GdAl3(BO3)4 (C2): calculated and measured properties

### Volume
| source | value | notes |
|---|---|---|
| DFT (r2SCAN) | 9.07 Å³/atom | calculated |
| lab | 9.08 Å³/atom | diffraction |